| compound | symmetry | system | method | remark | result | lab value |
|---|---|---|---|---|---|---|
| Ga₆Te₃Se₂S | - | atomically thin sheet | r2SCAN meta-GGA | doubtful | valence band maximum below the vacuum level 4.70 eV | - |
| PbSi2N4 | I-42d | - | r2SCAN meta-GGA | - | formation enthalpy -0.40 eV/atom | - |
| CsCrP₂Se₇ | C2 | 2 GPa | HSEsol | - | calculated band gap 1.93 eV | - |
| GeSi3O8 | C2/m | +1.5% biaxial strain in the (100) plane | DFT (PBE) | - | unit-cell edge length a 8.461 Å; b lattice parameter 5.582 Å; lattice constant c 4.364 Å; mass density 4.591 g/cc; mean nearest-neighbour (NN) spacing 1.804 Å; minimum distance from Si to its nearest neighbors 1.786 Å | - |
| Al2NP | P3m1 | -2.25% biaxial strain in the (10-10) plane, other dimensions held | MACE-MPA-0 (machine-learned potential) | without LO-TO splitting | highest-frequency Γ mode without LO–TO splitting 683 cm^-1 | - |
| AlMoRuAu | F-43m | 2 GPa | DFT (PBE) | - | atomic volume 15.5 Å³/atom | - |
| CsGeBrI2 | P4/mmm | on the lattice of CsGeClI2 | r2SCAN meta-GGA | - | elastic modulus C33 77.26 GPa; elastic modulus C44 12.83 GPa; Poisson's ratio from the Hill-averaged bulk and shear moduli 0.263; longitudinal wave velocity of the polycrystalline aggregate 3.150 km/s; polycrystalline transverse sound velocity 1.787 km/s; Debye temperature derived from elastic moduli 176.1 K | - |
| zinc-blende InP | F-43m | - | PBE0 | - | calculated band gap 2.00 eV | band gap 1.35 eV (cubic (-43m)) |
| WMoCo₆ | P-6m2 | -2% axial strain in the [11-20] direction | DFT (PBE) | - | unit-cell edge length a 5.102 Å; lattice constant c 4.104 Å; mass density 11.52 g/cc; mean nearest-neighbour (NN) spacing 2.463 Å; minimum distance from Co to its nearest neighbors 2.430 Å; longest Co–X distance (X = first-shell neighbor) 2.632 Å | - |
| MnFePd6 | Fm-3m | - | PW91 | - | density of electronic states g(E) within roughly 0.2 eV on either side of the Fermi level 0.866 states/eV per atom; DOS spin polarization near E_F -25.39 %; largest atomic spin magnetic moment 3.851 μB | - |
| Ba₂LaNbO₆ | C2/m | (100) in-plane biaxial strain of +1% | DFT (PBE) | - | energy relative to the unstrained structure 2.286 meV atom⁻¹; mean in-plane normal stress in the tension-positive convention 2.374 GPa | - |
| 2H-WSe₂ | P6₃/mmc | - | optB88-vdW | - | atomic volume 21.3 Å³/atom | volume 20.15 Å³/atom (diffraction) |
| MnFe₃ | P4/mmm | - | DFT (PBEsol) | doubtful | mean Fermi speed 2.451 10⁵ m/s | - |
| Na5Cl4I | P4/mmm | - | WC | doubtful | hole eff. mass (directional harmonic avg.) 0.571 m0 | - |
| Ni₂PbSb₃O₈ | Ama2 | - | PBE+U | - | magnetic moment 0.01 μB per atom | - |
| CaPbHfTiO6 | Pm | - | WC | doubtful: the cell's symmetry or starting geometry may have kept it from a lower structure | average electron effective mass 0.96 m0 | - |